## brannerite-type cadmium metavanadate, +2% biaxial strain in the (010) plane
revPBE results
calculated smallest direct gap: 2.357 eV

## hexagonal zinc sulphide, +2.4% uniaxial strain along [11-20], other dimensions held
DFT-PBEsol results
calculated smallest direct gap: 2.029 eV
expt.: unstrained ZnS (2H, P63mc): band gap = 3.91 eV (2 K, gap at Gamma)

## rhombohedral indium gallium aluminum oxide InGaAl2O6 (space group R3, no. 146)
HSE06@PBE results
calculated smallest direct gap: 4.760 eV

## InN (space group F-43m), +3% uniaxial strain along [110], other dimensions held
DFT-HSE06 results
calculated smallest direct gap: 0.354 eV
expt.: unstrained InN (zincblende, F-43m): band gap = 0.61 eV (direct)

## rhombohedral gallium indium nitride GaIn4N5 (space group R3m, no. 160)
mBJ results
calculated smallest direct gap: 0.728 eV
expt.: Ga0.2In0.8N (alloy, P63mc): band gap = 0.98 eV (film, 10 K, photoluminescence)

## half-Heusler LuNiBi (space group F-43m, no. 216)
PBE0 results
calculated smallest direct gap: 1.659 eV

## trigonal lanthanum yttrium gallium oxide LaYGa2O6 (space group P-3m1, no. 164)
DFT-r2SCAN results
calculated smallest direct gap: 3.240 eV

## ZrSnS2Se2, freestanding sheet
DFT-HSE06 results
remark: doubtful: the gap is so narrow that the bands may be crossed or inverted
calculated smallest direct gap: 0.774 eV

## orthorhombic Sn2GeSiO8 (space group Cmm2, no. 35), +1% biaxial strain in the (001) plane
HSE06@PBE results
calculated smallest direct gap: 2.858 eV

## GST124 (GeSb2Te4), freestanding sheet, +2% uniaxial strain along a shortest lattice vector, other dimensions held
GLLB-SC results
calculated smallest direct gap: 1.361 eV

## monoclinic PbSiO4 (space group P21, no. 4)
DFT-PBE results
calculated smallest direct gap: 1.093 eV

## W3MoSe8 (space group P-6m2)
PBE0@PBE results
calculated smallest direct gap: 2.533 eV

## tetragonal Zn4TeSe2S (space group P-42m, no. 111)
DFT-HSE06 results
calculated smallest direct gap: 1.848 eV

## monoclinic hafnium zirconium chloride HfZrCl8 (space group P2, no. 3), +0.75% shear strain between [100] and [010]
DFT (LDA) results
calculated smallest direct gap: 3.407 eV

## NaLiO2 (space group P63/mmc)
optB86b-vdW results
calculated smallest direct gap: 2.316 eV

## tungsten telluride (WTe2), freestanding sheet
PBE0@PBE results
calculated smallest direct gap: 2.288 eV

## monoclinic sodium plumbite (Na2PbO2) (space group C2/c, no. 15), on the lattice of Ag2PbO2
DFT-r2SCAN results
calculated smallest direct gap: 2.193 eV

## Sn3GeSi2N8 (space group Pm), +2% uniaxial strain along [001]
HSE06@PBE results
calculated smallest direct gap: 2.178 eV

## indium monosulfide (InS), freestanding sheet
rev-vdW-DF2 results
calculated smallest direct gap: 1.791 eV

## Sc2PbSnO6 (space group R3)
DFT (LDA) results
calculated smallest direct gap: 2.208 eV

## rocksalt strontium selenide
GW (G0W0 from PBEsol) results
calculated smallest direct gap: 4.104 eV
expt.: smallest direct gap = 4.47 eV (NaCl structure, 2 K, at X)

## monoclinic indium gallium nitride InGaN2 (space group Cm, no. 8), +1.5% uniaxial strain along [100]
HSE06@PBE results
calculated smallest direct gap: 1.216 eV
expt.: In0.5Ga0.5N (alloy, wurtzite, P63mc): band gap = 1.75 eV (film, 295 K, optical absorption)

## rhombohedral lithium tantalum niobium oxide Li2TaNbO6 (space group R3, no. 146), -1.5% biaxial strain in the (0001) plane
GLLB-SC results
calculated smallest direct gap: 6.772 eV

## K2VAsO6 (space group Fm-3m), at 9 GPa
DFT-HSE06 results
calculated smallest direct gap: 1.865 eV